beta-tin (space group I4$_{1}$/amd, no. 141) (-1.2% biaxial strain parallel to (100)) was studied in r2SCAN, where its average volume per atom equals 27.2 A^3/atom. In the lab, unstrained Sn (I41/amd) shows a volume of 27.06 Å³/atom (298 K, diffraction).
Within MACE-MPA-0 (machine-learned potential), BaRh2GeAs (space group I4mm) (-1.5% biaxial strain in the (001) plane) is found to have an average volume per atom of 21.9 A^3/atom.
rhombohedral Ge4 Sn1 (space group R3m, no. 160) (uniaxial [0001] strain of -1.6%) was studied in HSE06, where its average volume per atom equals 25.0 A^3/atom.
Within r2SCAN, InGa2Al2As5 (space group I-4m2) (-1.5% uniaxial strain along [110]) is found to have an average volume per atom of 23.8 A^3/atom.